Simulation summary

compound & symmetry & case & method & remark & result & measured \\
\hline
trigonal BaSr2TiSn2O9 & P-3m1, No. 164 & - & DFT-PBE & - & mean electronic relative permittivity 4.872; long-wavelength refractive index (mean over directions) 2.207; birefringence (extraordinary less ordinary index) -0.008 & - \\
IrCoCu2Al4 & Cmm2 & neutral Co vacancy, 32-atom cell & DFT-PBE & - & density of states within about 0.4 eV of the Fermi level 0.188 states/eV per atom & - \\
monoclinic SiO2 (010) & Cc, No. 9 & 13.2 Å thick & HSE06@PBE & - & calculated smallest direct gap 3.455 eV & bulk SiO2 (P42/mnm): optical gap 8.75 eV (single crystal, 290 K, optical absorption threshold) \\
triclinic SiGe3N4O2 & P1, No. 1 & - & MACE-MPA-0+D3(BJ) (machine-learned potential) & - & bulk modulus 90 GPa & - \\
NiSi2 & I4/mcm & (100) surface, 8.2 Å film & DFT-PBEsol & - & density of states within about 0.2 eV of the Fermi level 0.407 states/eV per atom & - \\
trigonal Ge5C & P3m1, No. 156 & neutral H interstitial (H_i), C-rich case, periodic cell with 24 atoms & PET-OMAD-S (machine-learned potential) & - & formation energy -0.31 eV & - \\
trigonal ordered Si0.5Ge0.25Sn0.25 & P3m1, No. 156 & neutral Sn monovacancy (V_Sn), 36-atom simulation cell & r2SCAN+rVV10 & - & calculated gap between filled and empty levels 0.000 eV & - \\
cubic Yb4S3O & Pm-3m, No. 221 & - & revTPSS & doubtful: the cell and its end members may not have kept one structure & energy of mixing from YbO and YbS in the Fm-3m structure 228.5 meV/atom & - \\
trigonal InGaSc2N4 & P3m1, No. 156 & neutral interstitial Sc (Sc_i), 32-atom simulation cell & DFT-r2SCAN & - & calculated widest gap near the Fermi level 1.010 eV; calculated gap between filled and empty levels 0.000 eV & - \\
ordered Sc0.5Al0.5N & - & (11-20) surface slab, approx. thickness: 9 Å, orientation: {110} (parent cubic basis) & PW91 & - & ionization potential 3.67 eV & - \\
ScInSi2O7 & C2 & Ga substituting for Si, 1 in 6 & r2SCAN+D3(BJ)-ATM & doubtful: it includes the strain energy of another functional's geometry & substitution energy 5.92 eV & - \\
orthorhombic ScTaGa2As2 (110) & F222, No. 22 & 8.8 Å thick & DFT-PBEsol & - & surface energy 0.89 J/m² & - \\
monoclinic Al6P2As3Sb (010) & Cm, No. 8 & 18.2 Å thick & DFT-PBEsol & - & ionization potential 5.12 eV & - \\
ZrHf2S6 & - & sheet & DFT-HSE06 & - & calculated band gap 1.76 eV & - \\
trigonal ordered ZnS0.5Se0.5 & P3m1, No. 156 & Al replacing Zn (Al_Zn) (site 3 of 6), 16.7% Al doping & LAK & - & calculated widest gap near the Fermi level 1.871 eV; calculated gap between filled and empty levels 0.000 eV & - \\
hexagonal Mn3Sn (0001) & P63/mmc, No. 194 & 4.2 Å thick & DFT-PBEsol & - & surface energy 1.83 J/m² & - \\
PbCdI4 & P2/m & - & LDA (VWN) & - & mean electron effective mass 0.49 electron masses & - \\
cubic ordered Sn0.125Si0.375Ge0.5 & P-43m, No. 215 & - & PET-MAD-S 1.6 (machine-learned potential) & - & energy of mixing from SiGe and SnGe in the F-43m structure 42.26 meV/atom & - \\
ε-MoO3 & - & - & rVV10 & - & volume 12.9 Å³ per atom & MoO3 (Pnma): volume 12.68 Å³/atom (293 K, diffraction) \\
α-Ti (0001) & P63/mmc, No. 194 & 11.3 Å thick & optB88-vdW & doubtful: it includes the strain energy of another functional's geometry & surface energy 2.12 J/m² & Ti (P63/mmc): mean surface energy 1.7 J/m² \\
zinc-blende AlAs (110) & - & 14.1 Å thick & DFT-PBEsol & - & mean distance to the nearest neighbour 2.447 Å; distance between the film's outermost nuclei 12.52 Å; shortest distance between two atoms 2.427 Å & - \\
half-Heusler LiCdAs & F-43m, No. 216 & - & DFT-PBE & - & bulk modulus 48 GPa & - \\
MoP & P-6m2 & (11-20) surface, 6.4 Å film & DFT-PBE & - & density of states within about 0.2 eV of the Fermi level 0.733 states/eV per atom & - \\
monoclinic In4Ga3AlN8 & Cm, No. 8 & Pb replacing In (Pb_In) (site 2 of 4), 1-in-8 replacement & PBE+D3(BJ) & - & calculated widest gap near the Fermi level 0.272 eV; calculated gap between filled and empty levels 0.000 eV & - \\